C8H20N2O9 (C2/c): calculated and measured properties

Volume. Calculations give 8.71 Å³/atom with r2SCAN+rVV10. Experiment gives 9.10 Å³/atom (86 K, diffraction).